DFT results

When Pd [Fm-3m, #225] is calculated with SCAN, the direction-averaged Drude plasma frequency is 7.412 eV and the orientationally averaged ρλ figure of merit is 4.383 10⁻¹⁶ Ω m². In the lab, it shows a plasma energy of 5.46 eV (Drude fit by eye to infrared optical constants).